DFT results

[PBE+D3] copper (Cu), neutral interstitial hydrogen atom (H_i), periodic cell with 27 atoms: near-Fermi-level density of states (DOS, window half-width ≈ 0.4 eV) = 0.284 states/eV per atom
[LDA] trigonal CoAl2 (space group #164): near-Fermi-level density of states (DOS, window half-width ≈ 0.4 eV) = 0.682 states/eV per atom, spin polarisation near the Fermi level = -6.64 %, largest atomic spin magnetic moment = 0.306 μ_B
[PBE] hexagonal Li6PtPb2 (space group #189), tin incorporated on the lead sublattice (SnPb), 1 of 6 replaced (remark: doubtful): near-Fermi-level density of states (DOS, window half-width ≈ 0.4 eV) = 0.258 states/eV per atom
[PBEsol] rhombohedral PtCuAl4 (space group #166), neutral platinum antisite on the aluminum site (PtAl) (10-fold site), periodic cell with 24 atoms: near-Fermi-level density of states (DOS, window half-width ≈ 0.4 eV) = 0.357 states/eV per atom
[r2SCAN+SOC] tetragonal LiPt3CdZn3 (space group #115), neutral zinc vacancy (VZn) (next to 2 Cd, 2 Li, 6 Pt and 2 Zn), periodic cell with 32 atoms: near-Fermi-level density of states (DOS, window half-width ≈ 0.4 eV) = 0.327 states/eV per atom
[r²SCAN] InAl3C3 (space group P-6m2): near-Fermi-level density of states (DOS, window half-width ≈ 0.4 eV) = 0.212 states/eV per atom
[r²SCAN] pyrite-type rhodium ditelluride, neutral tellurium vacancy (VTe), periodic cell with 24 atoms: near-Fermi-level density of states (DOS, window half-width ≈ 0.4 eV) = 0.586 states/eV per atom
[LDA] InTe (space group I4/mmm), P substituting for Te, under +1% of biaxial strain in the (001) plane, 6.25% P: near-Fermi-level density of states (DOS, window half-width ≈ 0.4 eV) = 0.403 states/eV per atom
[r²SCAN] tetragonal BaNiS2 (space group #129): near-Fermi-level density of states (DOS, window half-width ≈ 0.4 eV) = 0.500 states/eV per atom
[r²SCAN] orthorhombic CrWN2 (space group #25), tantalum incorporated on the tungsten sublattice (TaW), doped with 12.5% tantalum: near-Fermi-level density of states (DOS, window half-width ≈ 0.4 eV) = 0.608 states/eV per atom
[LAK] trigonal Hf2SSe2Te (space group #156), neutral interstitial hafnium (Hf_i), biaxial ε_∥ = +1.2%, (0001) plane in the ordered lattice's basis, cell size 24 atoms: near-Fermi-level density of states (DOS, window half-width ≈ 0.4 eV) = 0.275 states/eV per atom
[rSCAN] tetragonal Sr2TiTaO6 (space group #123): near-Fermi-level density of states (DOS, window half-width ≈ 0.4 eV) = 0.220 states/eV per atom
[PBEsol] titanium nitride (TiN), neutral titanium vacancy (VTi), periodic cell with 32 atoms: near-Fermi-level density of states (DOS, window half-width ≈ 0.4 eV) = 0.409 states/eV per atom
[r2SCAN+D4] orthorhombic Ca4InAuN2 (space group #38): near-Fermi-level density of states (DOS, window half-width ≈ 0.4 eV) = 0.277 states/eV per atom
[WC] monoclinic W2MoGe2Si4 (space group #8), aluminum incorporated on the germanium sublattice (AlGe) (next to 1 Mo, 5 Si and 4 W), 1 of 6 replaced: near-Fermi-level density of states (DOS, window half-width ≈ 0.4 eV) = 0.190 states/eV per atom
[r2SCAN+rVV10] cubic ruthenium ditelluride (RuTe2) (space group #205), indium incorporated on the ruthenium sublattice (InRu), doped with 25% indium: near-Fermi-level density of states (DOS, window half-width ≈ 0.4 eV) = 0.413 states/eV per atom
[PBEsol] Pd3Ru2PtSi3 (space group Amm2): near-Fermi-level density of states (DOS, window half-width ≈ 0.4 eV) = 0.597 states/eV per atom
[r²SCAN] CrCo2Si Heusler alloy, iron incorporated on the chromium sublattice (FeCr), 1 of 8 replaced: near-Fermi-level density of states (DOS, window half-width ≈ 0.4 eV) = 0.396 states/eV per atom, spin polarisation near the Fermi level = 97.63 %, total spin magnetic moment of the cell = 34 μ_B, largest atomic spin magnetic moment = 2.925 μ_B
[PBEsol] GeFe2O4 (space group I41/amd): near-Fermi-level density of states (DOS, window half-width ≈ 0.4 eV) = 0.459 states/eV per atom, spin polarisation near the Fermi level = -98.84 %, largest atomic spin magnetic moment = 3.560 μ_B; vs experiment: GeFe2O4 (Fd-3m): ordered moment 3 μB (for Fe, give or take 0.1, in a non-coplanar order with six propagation vectors, by neutron diffraction, on a single crystal)
[LDA] orthorhombic CuInSnO4 (space group #74), neutral indium vacancy (VIn), periodic cell with 28 atoms: near-Fermi-level density of states (DOS, window half-width ≈ 0.4 eV) = 0.425 states/eV per atom, spin polarisation near the Fermi level = -2.42 %, total spin magnetic moment of the cell = 0.149 μ_B, largest atomic spin magnetic moment = 0.024 μ_B
[PBEsol] monoclinic InAl5 (space group #12), neutral indium vacancy (VIn), periodic cell with 36 atoms: near-Fermi-level density of states (DOS, window half-width ≈ 0.4 eV) = 0.423 states/eV per atom
[PBE+D3(BJ)] trigonal platinum ditelluride (PtTe2) (space group #164), neutral platinum vacancy (VPt), periodic cell with 27 atoms: near-Fermi-level density of states (DOS, window half-width ≈ 0.4 eV) = 0.434 states/eV per atom
[PBE] tetragonal WGeSi (space group #107), aluminum incorporated on the germanium sublattice (AlGe), 1 of 9 replaced: near-Fermi-level density of states (DOS, window half-width ≈ 0.4 eV) = 0.220 states/eV per atom
[PBEsol] Zr2Ga (space group I4/mcm), Si substituting for Ga, 1 in 8: near-Fermi-level density of states (DOS, window half-width ≈ 0.4 eV) = 0.921 states/eV per atom